BiGd$_4$O$_4$Sb [P4/mmm, No. 123], SL with (m, n) = (1, 1) by DFT-HSE06 -> theoretical electronic band gap 0.00 eV
GeS$_2$Sn [Pmc2$_1$, No. 26], SL with (m, n) = (3, 3) by rev-vdW-DF2 -> theoretical electronic band gap 1.02 eV
GeIr$_2$P$_2$Si [Pm, No. 6], SL with (m, n) = (1, 1) by DFT-HSE06 -> theoretical electronic band gap 0.45 eV
Fe3Co [Pmmn] by DFT-HSE06 (remark: doubtful: it relaxed to a cell whose proportions differ from the given one's by over 8%) -> theoretical electronic band gap 0.00 eV
Al$_6$AsN$_3$P$_2$ [Pm, No. 6] by DFT-HSE06 -> theoretical electronic band gap 0.43 eV
GeS$_2$Se$_2$Si [P1, No. 1], SL with (m, n) = (1, 1) by DD-r²SCANH -> theoretical electronic band gap 3.54 eV
rubidium lanthanum sulfide RbLaS2 [R-3m] by SCAN0 (remark: doubtful) -> theoretical electronic band gap 4.42 eV [observed: RbLaS2 (R-3m): band gap = 3.84 eV (doped, band edge in photoluminescence excitation)]
Ba$_2$Br$_2$CNP [Cm, No. 8] by DD-RSH-CAM -> theoretical electronic band gap 4.66 eV